DFT results

* rhombohedral graphite (C) (R-3m), Ge substituting for C, 1 in 50: r2SCAN meta-GGA calculated widest gap near the Fermi level 0.284 eV, calculated gap between filled and empty levels 0.284 eV; vs measured: undoped C (diamond, Fd-3m): band gap = 5.5 eV (298 K)
* K2YSbTe4 (P2/m, #10), neutral yttrium vacancy, 32 atoms/cell: sX-LDA calculated widest gap near the Fermi level 1.236 eV, calculated gap between filled and empty levels 0.000 eV, largest spin moment on one atom 0.297 μB
* B3Si (Imma): HSE06 hybrid DFT calculated widest gap near the Fermi level 2.164 eV, calculated gap between filled and empty levels 2.164 eV; vs measured: band gap = 2.0 eV (diffuse reflectance)
* LuAlB2O6 (R-3, #148), cadmium incorporated on the aluminum sublattice, sublattice concentration 1/4: HSE06 hybrid DFT calculated widest gap near the Fermi level 6.356 eV, calculated gap between filled and empty levels 0.000 eV, net spin moment of the cell 1 μB, largest spin moment on one atom 0.105 μB
* Ca2Al2O5 (Ima2), Zn substituting for Al (6-fold site), 1 in 8: HSE06 hybrid DFT calculated widest gap near the Fermi level 5.180 eV, calculated gap between filled and empty levels 0.000 eV
* MgCd2S3 (P3m1, #156), bismuth incorporated on the sulfur sublattice (site 1 of 6), sublattice concentration 1/18: HSE06 hybrid DFT calculated widest gap near the Fermi level 1.215 eV, calculated gap between filled and empty levels 0.000 eV, net spin moment of the cell 1 μB, largest spin moment on one atom 0.365 μB
* chalcopyrite-type CuPN2: B3PW91 calculated widest gap near the Fermi level 3.696 eV, calculated gap between filled and empty levels 3.696 eV
* SrCu2O2 (I41/amd), Ti substituting for Sr, 1 in 6: HSE06 hybrid DFT (remark: doubtful) calculated widest gap near the Fermi level 0.865 eV; vs measured: SrCu2O2 (I41/amd): band gap = 3.2 eV (p-type)
* breyite (CaSiO3) (P-1): r2SCAN meta-GGA calculated widest gap near the Fermi level 5.510 eV, calculated gap between filled and empty levels 5.510 eV
* BaAgBiS3 (P21/m, #11): HSE06 hybrid DFT calculated widest gap near the Fermi level 1.891 eV, calculated gap between filled and empty levels 1.891 eV
* HfGeO4 (C2/c, #15), sodium incorporated on the germanium sublattice, sublattice concentration 1/4: HSE06 hybrid DFT calculated widest gap near the Fermi level 3.677 eV, calculated gap between filled and empty levels 0.131 eV, net spin moment of the cell 3 μB, largest spin moment on one atom 0.592 μB
* Ga6AlP5As2 (P1), Cd substituting for Ga (site 5 of 6), 1 in 12: HSE06 hybrid DFT calculated widest gap near the Fermi level 1.943 eV, calculated gap between filled and empty levels 0.000 eV
* CsAg3F6 (P1), neutral Ag interstitial, 30-atom cell: HSE06 hybrid DFT calculated widest gap near the Fermi level 1.170 eV, net spin moment of the cell 1 μB, largest spin moment on one atom 0.576 μB
* RbCuMnTe2 (Imm2, #44), neutral tellurium-on-manganese antisite, 30 atoms/cell: SOGGA calculated widest gap near the Fermi level 0.230 eV, calculated gap between filled and empty levels 0.230 eV
* CsY2F7 (Cmmm, #65), neutral fluorine vacancy (site 3 of 3), 40 atoms/cell: r2SCAN meta-GGA calculated widest gap near the Fermi level 5.771 eV, calculated gap between filled and empty levels 1.295 eV
* In2Te5(I): r2SCAN0 calculated widest gap near the Fermi level 2.123 eV, calculated gap between filled and empty levels 2.123 eV
* ordered Cs1.5Rb0.5AuP (Pm, #6), neutral phosphorus vacancy (6-fold site), 32 atoms/cell: B3PW91 calculated widest gap near the Fermi level 0.855 eV, largest spin moment on one atom 0.019 μB
* Ba2LaRuO6 (P-1), Ra substituting for La, 1 in 4: HSE06 hybrid DFT (remark: not the ground state; doubtful: the cell isn't fully relaxed) calculated widest gap near the Fermi level 0.638 eV, calculated gap between filled and empty levels 0.261 eV, net spin moment of the cell 11 μB, largest spin moment on one atom 1.788 μB
* Ca3SnF2 (Cmcm, #63), sodium incorporated on the calcium sublattice (4-fold site), sublattice concentration 1/12: HSE06 hybrid DFT calculated widest gap near the Fermi level 1.271 eV, calculated gap between filled and empty levels 0.000 eV, net spin moment of the cell 1 μB, largest spin moment on one atom 0.200 μB
* AgHgSBr (Pmma, #51): HSE06 hybrid DFT calculated widest gap near the Fermi level 2.467 eV, calculated gap between filled and empty levels 2.467 eV
* Ga6AlN7 (Cm, #8): GW (G0W0@HSE06) calculated widest gap near the Fermi level 3.773 eV, calculated gap between filled and empty levels 3.773 eV
* stannite Cu2CdSiTe4 (I-42m), Ta substituting for Cd, 20% Ta: DSH (remark: doubtful) calculated widest gap near the Fermi level 0.514 eV, calculated gap between filled and empty levels 0.514 eV
* MgInAlO4 (Cm, #8), neutral oxygen vacancy (next to 1 Al, 1 In and 2 Mg), 28 atoms/cell: M05-2X calculated widest gap near the Fermi level 5.513 eV, calculated gap between filled and empty levels 5.513 eV
* Mg3CdZn2S6 (R3m, #160), phosphorus incorporated on the sulfur sublattice (site 5 of 6), sublattice concentration 1/18: HSE06 hybrid DFT calculated widest gap near the Fermi level 2.313 eV, calculated gap between filled and empty levels 0.000 eV